First-principles data

| crystal | symmetry | case | theory | V/N [Å³/atom] | measured |
|---|---|---|---|---|---|
| Sm₂Co₂Ge | Fdd2, No. 43 | - | GGA-PBE | 19.1 | - |
| B3N2P | Imm2 | +1.6% uniaxial strain along [100] | GFN1-xTB (tight binding) | 7.9 | - |
| TiNb₃O₈ | Immm, No. 71 | at 8 GPa | PET-OMat-S (machine-learned potential) | 11.5 | - |
| Sn₂PO₄Cl | Ama2, No. 40 | - | GGA-PBEsol | 17.3 | volume = 17.37 Å³/atom (diffraction) |